Mg3ZnO4 (Pmmm), -1% uniaxial strain along [010]
functional: DD-RSH-CAM
calculated direct band gap: 7.187 eV

trigonal TiPt2Se6 (#164), 4 GPa
functional: r2SCAN+D3(BJ)
average volume per atom: 20 Å^3/atom

triclinic Zn3Al (#2)
functional: optB86b-vdW
density of states within about 0.4 eV of the Fermi energy: 0.285 states/eV per atom

tetragonal Zr2NiAl8 (#123)
functional: optPBE-vdW
formation energy: -0.5 eV/atom

h-BN (#194), +2.4% isotropic strain within the (0001) plane
functional: r2SCAN+rVV10
remark: doubtful: two programs disagree under rev-vdW-DF2
lattice thermal conductivity in the c direction at 300 K: 11.03 W m-1 K-1
experiment: unstrained BN (hexagonal, P63/mmc): thermal conductivity = 3 W/(m K) (along c, approximate value)

rhombohedral RbLi2BiBr6 (#148)
functional: r2SCAN+D4
average high-frequency dielectric constant: 3.079
direction-averaged n(0): 1.755
double refraction (n_e − n_o): -0.212

Ge3Si5 (R3m)
functional: SCAN
calculated direct band gap: 1.328 eV

trigonal ScInW2O8 (#164)
functional: r²SCAN
remark: doubtful
hole conductivity effective mass (directional harmonic mean): 3.985 mₑ

triclinic TeSe3O (#1), -2% isotropic strain within the (010) plane
functional: HSE06
calculated direct band gap: 2.307 eV

monteponite (CdO), -0.75% isotropic strain within the (110) plane
functional: mBEEF
strain-induced change in total energy: 1.067 meV/atom
average in-plane normal stress (+ tensile, − compressive): -1.586 GPa

Ga2AsSb (R-3m)
functional: PBEsol
θ_D from the mean sound velocity: 231.7 K

Ti2Rh (I4/mmm), -3% uniaxial strain along [001], other dimensions held
functional: HSE06
density of states within about 0.2 eV of the Fermi energy: 0.303 states/eV per atom
average Fermi velocity: 5.621 10⁵ m/s
strain-induced change in total energy: 11.78 meV/atom
uniaxial normal stress (compression negative): -8.750 GPa

tetragonal In2Al (#140)
functional: SevenNet-l3i5 (machine-learned potential)
remark: doubtful: it relaxed to a cell whose proportions differ from the given one's by over 8%
average volume per atom: 24 Å^3/atom

LiSrAs (P63/mmc)
functional: LDA
average volume per atom: 22 Å^3/atom
experiment: LiSrAs (Pnma): volume = 23.13 Å³/atom (295 K, diffraction)

tetragonal HfMn3P2 (#107)
functional: PBEsol
formation energy: -0.7 eV/atom

hexagonal Ni3In2Sb (#191)
functional: MACE-MPA-0 (machine-learned potential)
single-crystal elastic constant C44: 38.16 GPa
ν (Hill average): 0.312
speed of sound (longitudinal, polycrystalline): 4.391 km/s
transverse sound velocity v_t of the polycrystalline aggregate: 2.294 km/s
θ_D from the mean sound velocity: 294.1 K

CrB4 (Immm), -1.6% uniaxial strain along [100]
functional: PBEsol+DMFT
max. long-lived d moment (PM state): 0.000 μ_B
largest instantaneous d-shell moment m_inst: 1.775 μ_B
quasiparticle mass enhancement: 1.109

tetragonal CsKRb2Na4Te4 (#107)
functional: MACE-MPA-0 (machine-learned potential)
softest optical mode frequency at q = 0 (negative if unstable): 44.54 cm⁻¹

TaOsP (P-62m)
functional: LDA
density of states within about 0.2 eV of the Fermi energy: 0.795 states/eV per atom

InAl3P3As (Amm2), at 0.5 GPa
functional: LAK
calculated electronic band gap: 1.6 eV

monoclinic Pb3SnS4 (#12), +1.5% isotropic strain within the (001) plane
functional: HSE06
calculated electronic band gap: 0.5 eV

tetragonal CsRbK2S2 (#99)
functional: r²SCAN
softest optical mode frequency at q = 0 (negative if unstable): 39.97 cm⁻¹

tetragonal SrYRu2Ge2 (#99)
functional: r²SCAN
resistivity ρ at 300 K: 96 μΩ cm

monoclinic Ba3Ca2SnS6 (#5)
functional: PBEsol
formation energy: -1.8 eV/atom

rhombohedral Nb3W2Mo2 (#166)
functional: r2SCAN+SOC
average volume per atom: 17 Å^3/atom

hexagonal Zr3C2As (#194)
functional: HSE06
calculated electronic band gap: 0.0 eV

RbLiTeCl6 (P312)
functional: HISS
calculated electronic band gap: 4.3 eV

rhombohedral RbCa2O6At (#148), cell parameters taken from RbSr2O6At
functional: PBEsol
remark: doubtful
average high-frequency dielectric constant: 3.763
direction-averaged n(0): 1.940

monoclinic Cu2Ga2STe3 (#5)
functional: HSE06
average volume per atom: 25 Å^3/atom

hexagonal Au3Cu2In (#187)
functional: r2SCAN+SOC
average volume per atom: 16 Å^3/atom

4H-SiC, -3.6% (0001) biaxial strain, out-of-plane dimension fixed
functional: HSE06
calculated direct band gap: 4.323 eV
experiment: unstrained SiC (3C, F-43m): smallest direct gap = 6.0 eV (298 K)

SnBiO2I (I4mm)
functional: rev-vdW-DF2
average volume per atom: 22 Å^3/atom